| Crystal | Space group | Case | Functional | Remark | Result | measured |
|---|---|---|---|---|---|---|
| SnSiO4 | Fmmm | on the lattice of GeSiO4 | revPBE | doubtful | orientationally averaged effective hole mass (harmonic average) 1.473 m₀ | - |
| hexagonal CsNa2 | P6_3/mmc, No. 194 | - | PBE | doubtful: it includes the strain energy of another functional's geometry | ΔH_f 0.02 eV atom⁻¹ | - |
| Ga5AlP6 | Cm | -2% uniaxial strain along [010] | PBE | - | average volume per atom 20.6 Å^3/atom | - |
| tetragonal Na3Ag3O2I2 | P-4m2, No. 115 | - | PBEsol | - | polycrystalline shear modulus in the Voigt-Reuss-Hill approximation 15.86 GPa; Young's modulus E in the Hill approximation 42.69 GPa; elastic constant C11 60.06 GPa; elastic constant C12 34.64 GPa; elastic constant C13 38.59 GPa | - |
| tetragonal BaSrHf2O6 | P4/mmm, No. 123 | -1.5% biaxial strain in the (001) plane | PBE | - | theoretical smallest valence-to-conduction band gap at the same k-point 4.020 eV | - |
| tetragonal ordered Hf0.75Ti0.25O2 | I-42m, No. 121 | -1.2% uniaxial strain along [110] | PBE | doubtful | electron band mass 2.87 m₀ | - |
| cubic B4P3N | P-43m, No. 215 | - | PBE+D3 | without LO-TO splitting | ω_max(Γ) 872 cm⁻¹ | - |
| tetragonal ordered Zr0.5Hf0.5O2 | I-4m2, No. 119 | - | optB88-vdW | - | electron band mass 0.65 m₀ | - |
| hexagonal Ti3Ir3GeSi2 | P-62m, No. 189 | on the lattice of Ti3Co3GeSi2 | LDA | - | near-Fermi-level density of states (DOS, window half-width ≈ 0.2 eV) 0.551 states/eV per atom | - |
| VO2 | P21/c | on the lattice of HfO2 | PBEsol | - | near-Fermi-level density of states (DOS, window half-width ≈ 0.4 eV) 0.447 states/eV per atom; spin polarization ratio near the Fermi energy 82.41 % | - |
| trigonal W2Mo2Se5Te3 | P3m1, No. 156 | - | PET-OMat-S+D3(BJ) (machine-learned potential) | - | ΔH_f -0.43 eV atom⁻¹ | - |
| tetragonal TiWO5 | I4mm, No. 107 | on the lattice of HfWO5 | r²SCAN+rVV10 | doubtful | orientationally averaged effective hole mass (harmonic average) 1.522 m₀ | - |
| monoclinic ordered Cd0.75Zn0.25Se | Pm, No. 6 | - | PET-OMAD-S+D3(BJ) (machine-learned potential) | - | energy difference ΔE with respect to the P21 ordered configuration 6.276 meV atom⁻¹ | - |
| trigonal GaB3N2Sb2 | P3m1, No. 156 | - | LDA | - | ΔH_f 0.23 eV atom⁻¹ | - |
| monoclinic Cd2SeSO8 | Pm, No. 6 | -1% biaxial strain in the (001) plane | HSE06@PBE | - | theoretical smallest valence-to-conduction band gap at the same k-point 4.332 eV | - |
| hexagonal InP | P-6m2, No. 187 | - | PBE | - | ΔH_f 0.18 eV atom⁻¹ | InP (F-43m): formation enthalpy -88.7 kJ/mol (298 K) |
| orthorhombic Ga5N2P3 | Imm2, No. 44 | at 3 GPa | r2SCAN | - | average volume per atom 15.9 Å^3/atom | - |
| Sn | P63/mmc | - | GFN1-xTB (tight binding) | - | elastic constant C44 17.51 GPa; Poisson's ratio (Voigt–Reuss–Hill average) 0.351; calculated Vickers hardness (empirical relation) 2.900 GPa; v_L (polycrystal) 3.830 km s⁻¹; polycrystalline transverse sound velocity 1.833 km s⁻¹; Debye temperature from elastic constants 188.5 K | Sn (I41/amd): Poisson's ratio 0.36, Vickers hardness 5 kgf/mm², longitudinal speed of sound 3220 m/s (from measured elastic properties), transverse speed of sound 1.67 km/s (298 K), Debye temperature 200 K (calorimetric, limit T to 0 K) |
| Hg8S3Se3Te2 | P3m1 | - | PBE+D3 | - | average volume per atom 29.6 Å^3/atom | - |
| rock-salt InN | Fm-3m | - | PET-OMat-S (machine-learned potential) | - | bulk modulus B 150 GPa | bulk modulus 170 GPa (rocksalt) |
| rhombohedral MoS2 | - | - | PBE+D3(BJ) | - | average volume per atom 17.2 Å^3/atom | volume 17.68 Å³/atom (diffraction) |
| Ga2AlP3 | I-4m2 | +1.5% biaxial strain in the (001) plane | MACE-MPA-0 (machine-learned potential) | - | strain energy E_s 3.377 meV atom⁻¹; average in-plane normal stress (+ tensile, − compressive) 1.720 GPa | - |
| hexagonal MnTe | P6_3/mmc, No. 194 | - | TPSS | - | magnetization M 0.00 Bohr magnetons per atom | - |
| tetragonal SnCoPF | P4/mmm, No. 123 | - | CHGNet 0.3.0 (machine-learned potential) | - | elastic constant C11 43.21 GPa; elastic constant C12 31.76 GPa; elastic constant C13 43.40 GPa; elastic constant C33 176.1 GPa; elastic constant C44 -0.59 GPa | - |
| orthorhombic TiTaNb2 | Pmmm, No. 47 | on the lattice of TiTaW2 | PBEsol | - | mean NN distance 2.740 Å; average nearest-neighbor distance at the 8-coordinate Nb site 2.751 Å | - |
| orthorhombic Au2SiP2 | Cmcm, No. 63 | at 4.5 GPa | PBE | - | theoretical band-gap energy 0.00 eV | - |
| trigonal Ta4CN | P312, No. 149 | - | PET-MAD-S 1.6 (machine-learned potential) | without LO-TO splitting | ω_max(Γ) 683 cm⁻¹ | - |
| hexagonal KCo2In9 | P6/mmm, No. 191 | - | PBE | - | magnetization M 0.00 Bohr magnetons per atom | - |
| BaSi2 | P6/mmm | - | PET-OMAD-S (machine-learned potential) | - | average volume per atom 24.4 Å^3/atom | volume 26.87 Å³/atom (diffraction) |
| trigonal Zn3SSeTe | P3m1, No. 156 | - | PBEsol | - | near-Fermi-level density of states (DOS, window half-width ≈ 0.2 eV) 0.225 states/eV per atom | - |
| t-HfO2 | - | - | LDA | - | average volume per atom 10.5 Å^3/atom | HfO2 (P21/c): volume 11.53 Å³/atom (diffraction) |
| La2CrNiO6 | Fm-3m | - | r²SCAN+rVV10 | - | magnetization M 0.40 Bohr magnetons per atom | - |